{"compound": "AlInPAs", "space_group": "R3m, rhombohedral", "method": "GGA-PBEsol", "calculated E_gap [eV]": 1.17}
{"compound": "ScNbO4", "space_group": "P-4m2", "system": "at 20 GPa", "method": "revPBE", "calculated E_gap [eV]": 1.86, "measured": "ScNbO4 (monoclinic wolframite-type, P2/c) at ambient pressure: band gap = 4.8 eV (powder, UV-vis diffuse reflectance)"}
{"compound": "InMo3S3", "space_group": "P63/m, hexagonal", "method": "HSE03", "calculated E_gap [eV]": 0.00}
{"compound": "Cd4SSeTe2", "space_group": "Pm, monoclinic", "method": "B3PW91", "calculated E_gap [eV]": 1.23}
{"compound": "Li2Na2OTe", "space_group": "R-3m, rhombohedral", "method": "WC", "calculated E_gap [eV]": 0.60}
{"compound": "GeBi2Te4", "system": "sheet", "method": "HSE", "remark": "doubtful: the step to a band edge, which was taken from another method's bands, may not hold here", "calculated E_gap [eV]": 0.60}
{"compound": "InSc2AlO6", "space_group": "R3", "system": "+1.5% biaxial strain in the (0001) plane, other dimensions held", "method": "HSE", "calculated E_gap [eV]": 5.25}
{"compound": "kieserite-type MgH2SeO5", "space_group": "C2/c", "method": "HSE06@PBE", "calculated E_gap [eV]": 5.43}
{"compound": "Zr4Co7Ge6", "space_group": "Im-3m", "system": "-1.5% uniaxial strain along [001]", "method": "GGA-PBE", "calculated E_gap [eV]": 0.00}
{"compound": "NbK3O8", "space_group": "I-42m, tetragonal", "method": "HSE06@PBE", "calculated E_gap [eV]": 5.10}
{"compound": "Sn3SSe4Te", "space_group": "P3m1, trigonal", "method": "PBE+D3(BJ)", "calculated E_gap [eV]": 0.00}
{"compound": "TeSe5", "space_group": "C2, monoclinic", "system": "under 3 GPa", "method": "GGA-PBE", "calculated E_gap [eV]": 0.30}
{"compound": "calcium fluoride", "space_group": "Fm-3m, cubic", "system": "under 2.5 GPa", "method": "rSCAN", "calculated E_gap [eV]": 8.16, "measured": "CaF2 (Fm-3m) at ambient pressure: band gap = 12.0 eV"}
{"compound": "AlIn3Y2N6", "space_group": "Cm, monoclinic", "system": "at the lattice parameters of Y2Sc3AlN6", "method": "r²SCAN", "calculated E_gap [eV]": 1.04}
{"compound": "Ru2SrBaO6", "space_group": "Imm2, orthorhombic", "system": "(001) biaxial strain, ε = +1.6%", "method": "GGA-PBE", "calculated E_gap [eV]": 0.00}
{"compound": "SnSiGe2", "space_group": "P3m1", "system": "+3% uniaxial strain along [11-20], other dimensions held", "method": "LDA+SOC", "calculated E_gap [eV]": 0.00}
{"compound": "NbHf3O8", "space_group": "P-4m2, tetragonal", "system": "(110) biaxial strain, ε = +0.8%", "method": "r²SCAN", "calculated E_gap [eV]": 0.00}
{"compound": "ordered AlP0.5As0.5", "space_group": "R3m, rhombohedral", "system": "(0001) biaxial strain, ε = +2.4%", "method": "GW (G₀W₀@PBE)", "calculated E_gap [eV]": 2.00}
{"compound": "tungsten disulfide", "space_group": "P63/mmc, hexagonal", "system": "(0001) biaxial strain, ε = +1.5%", "method": "PW91", "calculated E_gap [eV]": 0.86, "measured": "unstrained WS2 (2H, P63/mmc): band gap = 1.4 eV (bulk, indirect)"}
{"compound": "SbSI", "space_group": "Pnma", "system": "started as Pna21", "method": "r2SCAN+D3(BJ)", "calculated E_gap [eV]": 1.84, "measured": "optical gap = 1.95 eV (paraelectric, 300 K, optical absorption edge)"}
{"compound": "SnCdS2", "space_group": "P4mm, tetragonal", "method": "GGA-PBE", "calculated E_gap [eV]": 0.00}
{"compound": "ordered In0.75Ga0.25Se", "space_group": "I422, tetragonal", "system": "at the lattice parameters of In3GaS4", "method": "GGA-PBEsol", "calculated E_gap [eV]": 0.00}
{"compound": "ZrHf2GeO8", "space_group": "P2/m, monoclinic", "method": "HSE06@PBE", "calculated E_gap [eV]": 4.41}
{"compound": "ZrSeTe", "system": "atomically thin sheet, +1% equibiaxial in-plane strain", "method": "GGA-PBE", "calculated E_gap [eV]": 0.00}
{"compound": "H4MnO2Br2", "space_group": "C2/m, monoclinic", "system": "+3% [010] uniaxial strain, lateral dimensions fixed", "method": "r2SCAN+rVV10", "remark": "not the ground state", "calculated E_gap [eV]": 3.01}
{"compound": "CePd2Si2", "space_group": "I4/mmm", "system": "-2.4% biaxial strain in the (001) plane", "method": "LAK", "calculated E_gap [eV]": 0.00, "measured": "unstrained CePd2Si2 (I4/mmm): band gap = 0 eV (a metal, no gap)"}
{"compound": "ordered Sc0.5Ga0.5N", "space_group": "P3m1, trigonal", "method": "HSE", "calculated E_gap [eV]": 3.29}
{"compound": "GaIn3NAs3", "space_group": "Pmm2, orthorhombic", "method": "GGA-PBEsol", "calculated E_gap [eV]": 0.00}
{"compound": "ordered In0.5Ga0.5P", "space_group": "P-4m2, tetragonal", "system": "at the lattice parameters of InGaAs2", "method": "PBE0", "calculated E_gap [eV]": 1.63, "measured": "In0.5Ga0.5P (phase not stated): band gap = 1.83 eV (p-type layer in tandem cell)"}
{"compound": "Nb2SSeTe2", "space_group": "P3m1", "system": "on the lattice of Re2SSeTe2", "method": "DFT-LDA", "calculated E_gap [eV]": 0.00}
{"compound": "Os3Ga", "space_group": "Fm-3m", "method": "r²SCAN", "calculated E_gap [eV]": 0.00}
{"compound": "Pb2HfSnO6", "space_group": "P4/m", "method": "DFT-LDA", "calculated E_gap [eV]": 2.27}